Simulation summary

ordered Mg0.5Cd0.5S0.5Se0.5 (space group #186) | DFT (PBEsol) | elastic constant C13: 37.13 GPa | elastic constant C33: 86.92 GPa | elastic constant C44: 13.39 GPa | Poisson's ratio (Hill average): 0.363 | longitudinal speed of sound in a polycrystal: 4.287 km/s | transverse speed of sound in a polycrystal: 1.986 km/s
CaAgZn2 (space group #160) | PET-MAD-S 1.6 (machine-learned potential) | bulk modulus: 42 GPa
SrCoSi (space group #129) | PBEsol+DMFT | largest lasting moment of a d shell in the paramagnet: 0.092 μB | largest instantaneous moment of a d shell: 1.347 μB | mass enhancement of the quasiparticles: 1.130
TaAu5 (space group #12), under 9 GPa | DFT (PBEsol) (remark: without LO-TO splitting) | highest zone-center phonon: 178 cm-1
Fe2CrCSn (space group #123), +1.5% [001] uniaxial strain | r2SCAN meta-GGA | magnetic moment: 1.34 μB/atom
CdPbSSe (space group #156) | PET-OMat-S (machine-learned potential) | formation energy: -0.50 eV/atom
B3PAsSb (space group Cm) | r2SCAN meta-GGA | formation energy: -0.03 eV/atom
gallium orthophosphate (space group #82) | PBEsol+D3 (remark: doubtful: it relaxed to a cell whose proportions differ from the given one's by over 8%) | computed band gap: 4.56 eV [measured: GaPO4 (P3121): band gap = 7.1 eV]